DFT results

compound	space group	theory	result	expt.
C5H8O3	C2/c	rVV10	bulk modulus K 13 GPa	-
MoRu2Al6	Fmmm	optB88-vdW	near-Fermi-level density of states (DOS, window half-width ≈ 0.2 eV) 0.695 states/eV per atom	-
Cu3Au-type CrPt3	-	r²SCAN	volume 14.8 Å^3/atom	volume 14.52 Å³/atom (diffraction)
monoclinic Cu1 O2 Sn1	C2/m, no. 12	vdW-DF-cx	magnetization M 0.00 μ_B/atom	-